Q: What does DD-r2SCANH with spin-orbit coupling give for O3SeZn [Pnma]?
A: The theoretical band gap is 6.15 eV.

Task: estimate the hybrid DFT (HSE06) result for Ca3MgS4 [Cmmm].
Answer: theoretical band gap 3.56 eV

Q: What does DFT (r2SCAN) give for B6Mn7Si2 [I-4m2]?
A: The theoretical band gap is 0.00 eV.

Q: What does hybrid DFT (HSE06) give for GdO6TaTi [P2_1/c]?
A: The theoretical band gap is 5.25 eV.

Q: What does DFT (r2SCAN) give for CSi2V4 [Pbam]?
A: The theoretical band gap is 0.00 eV.

Task: estimate the hybrid DFT (HSE06) result for KO9RbSi4 [R3].
Answer: theoretical band gap 5.69 eV

Task: estimate the PBE0 result for Cs2AcF5 [Cmcm].
Answer: theoretical band gap 8.22 eV

Task: estimate the DFT (r2SCAN) result for Be17Ca12O29 [F-43m].
Answer: theoretical band gap 2.47 eV

Task: estimate the r2SCAN+rVV10 result for CdS [P6_3/mmc].
Answer: theoretical band gap 0.63 eV
As measured, CdS (P63mc) has a band gap of 2.42 eV.

Q: What does hybrid DFT (HSE06) give for Ce2Y2O7 [Fd-3m]?
A: The theoretical band gap is 3.24 eV.

Q: What does GW (G0W0 from r2SCAN) give for O2SY2 [P6_3/mmc]?
A: The theoretical band gap is 4.74 eV.
In experiments on O2SY2 (P-3m1), the band gap is 4.6 eV.

Q: What does hybrid DFT (HSE06) give for Ag2GeS3 [Cmc2_1]?
A: The theoretical band gap is 1.70 eV.
Experiment gives it a band gap of 1.98 eV (optical absorption edge).

Q: What does hybrid DFT (HSE06) give for Sc2V3O6 [C2/m]?
A: The theoretical band gap is 2.30 eV.

Q: What does HSE06+D3 give for KSnP [R3m]?
A: The theoretical band gap is 1.50 eV.

Task: estimate the hybrid DFT (HSE06) result for CaHfLu2Se6 [C2].
Answer: theoretical band gap 1.81 eV

Task: estimate the HSEsol result for BiMgO6VZn [Ama2].
Answer: theoretical band gap 4.49 eV

Q: What does PBE0 give for BiCaF4LaO2 [P3m1]?
A: The theoretical band gap is 5.80 eV.

Q: What does r2SCANh give for Al5Cu12In6S24Tl [P1]?
A: The theoretical band gap is 0.81 eV.

Task: estimate the hybrid DFT (HSE06) result for Fe7MoP8Se8 [P1].
Answer: theoretical band gap 0.86 eV

Task: estimate the hybrid DFT (HSE06) result for BrMgSbSr [R-3m].
Answer: theoretical band gap 2.06 eV

Task: estimate the hybrid DFT (HSE06) result for RbLa3Hf4Sb2Te2O24 [P1].
Answer: theoretical band gap 4.97 eV

Task: estimate the hybrid DFT (HSE06) result for Sr4SiTeSe [I212121].
Answer: theoretical band gap 1.36 eV

Q: What does r2SCAN+rVV10 give for KSiTe2 [I-42m]?
A: The theoretical band gap is 1.82 eV.

Q: What does r2SCAN+rVV10 give for ordered MgSnAs0.5P1.5 [C2]?
A: The theoretical band gap is 1.57 eV.